DFT results

According to MACE-MPA-0 (machine-learned potential), cubic MoNi3 (space group Pm-3n, no. 223) has a compression modulus of 249 GPa.

At the PET-OMAD-S (machine-learned potential) level, Ge5S4Se (space group R-3m) (remark: without LO-TO splitting) shows an ω_max(Γ) of 251 cm⁻¹.

At the DFT-PBEsol level, hexagonal La2O3 (space group P-3m1) shows a lowest optical-branch frequency at the BZ center (negative for an imaginary mode) of 103.6 cm⁻¹, an average lattice thermal conductivity at 300 K of 3.862 W/m·K, a κL (⊥ c, 300 K) of 3.961 W/m·K, a phonon thermal conductivity along the c-axis at 300 K of 3.664 W/m·K and a direction-averaged lattice contribution to the thermal conductivity at 300 K with every element isotopically pure of 3.863 W/m·K.

At the DFT-PBEsol level, monoclinic LaBiO2Se (space group P21/m, no. 11) shows a compression modulus of 80 GPa.

At the DFT-HSE06 level, monoclinic Mo2WRu3Ni6 (space group C2/m, no. 12) (-2.4% equibiaxial strain in (001)) shows a calculated bandgap energy of 0.00 eV.

At the DFT-HSE06 level, hexagonal BaNiO3 (space group P63mc, no. 186) (+2.4% axial strain in the [1-100] direction) shows a calculated bandgap energy of 3.16 eV.

At the DFT-r2SCAN level, orthorhombic CaZnVO4 (space group Imma, no. 74) shows a calculated bandgap energy of 0.42 eV.

At the r²SCANh level, NbRhSn (space group F-43m) (-0.75% uniaxial strain along [111]) shows a calculated lowest direct band-gap energy E_dir of 1.597 eV.

At the TM level, orthorhombic Zr3Al (space group Pmmn, no. 59) (remark: doubtful: it includes the strain energy of another functional's geometry) shows a heat of formation of -0.26 eV per atom.

At the DFT-r2SCAN level, tetragonal InHf2Ti (space group P4/mmm, no. 123) shows a density of states within about 0.2 eV of the Fermi energy of 0.956 states/eV per atom and an average electron speed at the Fermi level of 2.916 10⁵ m/s.

At the PBEsol+SOC level, cubic ScAu5 (space group F-43m, no. 216) shows a density of states within about 0.2 eV of the Fermi energy of 0.550 states/eV per atom.

At the HSE03 level, trigonal GeSn6C (space group P3m1, no. 156) (-1.2% equibiaxial strain in (0001)) shows a calculated bandgap energy of 0.00 eV.

At the DFT-r2SCAN level, cubic ordered Mg0.75Zn0.25Te (space group P-43m, no. 215) (+4.5% biaxial strain in (111), no Poisson relaxation) shows a mean distance to the closest neighbouring atom of 2.783 Å, a shortest Te–neighbor distance in the first coordination shell of 2.715 Å and a maximum distance from Te to its first-shell neighbors of 2.891 Å.

At the HISS level, trigonal ZrV2S4Se2 (space group P-3m1, no. 164) (-0.75% equibiaxial strain in (0001)) shows a calculated bandgap energy of 0.00 eV.

At the HSE12 level, HgIn2Se4 (space group P-42m) shows a volume per atom of 29.3 Å³/atom. When HgIn2Se4 (I-4) is measured, the volume is 28.00 Å³/atom (diffraction).

According to MACE-MPA-0 (machine-learned potential), tetragonal ordered MgS0.2Te0.8 (space group I-4m2, no. 119) (remark: without LO-TO splitting) has an ω_max(Γ) of 293 cm⁻¹.